At the MACE-MPA-0 (machine-learned potential) level, tetragonal CCa6P2Te (P4/mmm, tetragonal) shows a lowest optical phonon frequency at Γ (imaginary shown as negative) of -188.4 cm⁻¹.
At the r2SCAN+rVV10 level, Heusler Au2InTm (Fm-3m, cubic) shows a magnetic moment per atom of 0.4 μB per atom.
As measured, unstrained LaN (Fm-3m) has a volume of 18.50 Å³/atom (diffraction). At the DFT-PBEsol level, B1 lanthanum nitride (-1.2% uniaxial strain parallel to [001]) shows a volume per atom of 18 A^3/atom.
At the DFT-PBEsol level, tetragonal CdGe2MgP4 (I-4, tetragonal) (under biaxial strain of -1.2% in the (001) plane) shows a unit-cell parameter a of 5.665 Å, a lattice constant c of 10.87 Å, a density of 3.864 g/cc, a mean distance to the closest neighbouring atom of 2.375 Å, a minimum first-shell coordination distance d_min of Mg of 2.507 Å and a distance from Mg to its farthest first-shell neighbor of 2.507 Å.
According to DFT-PBE, hexagonal GeRu4Si (P-6m2, hexagonal) has a D(E) averaged from about 0.2 eV below to about 0.2 eV above E_F of 1.296 states/eV per atom, a spin polarization near E_F of -34.04 % and a largest local spin magnetic moment μ_spin of 0.635 μ_B.
According to PET-OMat-S (machine-learned potential), WMoN2 (P3m1) (-2.4% biaxial strain in the (0001) plane, other dimensions held) has a strain energy E_s of 34.09 meV atom⁻¹ and an average of the two in-plane principal stresses (tension taken as positive) of -23.51 GPa.
At the DFT-PBE level, tetragonal GaIn3Te4 (I-42m, tetragonal) shows a volume per atom of 33 A^3/atom.
At the MACE-MPA-0 (machine-learned potential) level, rhombohedral MgGeN2 (magnesium germanium nitride) (R3m, rhombohedral) (under biaxial strain of +1.5% in the (0001) plane) (remark: without LO-TO splitting) shows a highest phonon wavenumber at q = 0 (without LO–TO splitting) of 770 cm⁻¹.
At the HSEsol level, tetragonal AlBa2O6Sb (P4/mmm, tetragonal) shows a computed E_gap of 1.8 eV.
According to PET-OMat-S (machine-learned potential), orthorhombic In3Ni (Immm, orthorhombic) has a heat of formation of 0.0 eV per atom.
According to MACE-MPA-0 (machine-learned potential), tetragonal Au4O4V (I-42m, tetragonal) (+3% axial strain along [001] at fixed cross-section) has a strain energy E_s of 3.989 meV atom⁻¹ and a σ (uniaxial, tension positive) of 2.643 GPa.
According to LDA+U, a two-dimensional structure of Br6MgSn has an electron affinity of 5.2 eV.
According to DFT-PBEsol, ZrSn3Se8 (R-3m) has a K_0 of 32 GPa.
At the DFT-HSE06 level, hexagonal BeP2Sc2Te (P-6m2, hexagonal) (constrained to the BeSc2P2Se lattice) shows a computed min. direct gap of 2.119 eV.
According to DFT-PBE, monoclinic C6Hf3NbTi2 (C2/m, monoclinic) has a minimum first-shell coordination distance d_min of Ti of 2.205 Å and a distance from Ti to its farthest first-shell neighbor of 2.241 Å.
According to DFT-PBE, trigonal Cs4O6TeW (P3, trigonal) (shear strain of +6.75% between the [1-100] and [11-20] directions) (remark: doubtful) has a hole effective mass (harmonic mean over directions) of 1.279 mₑ.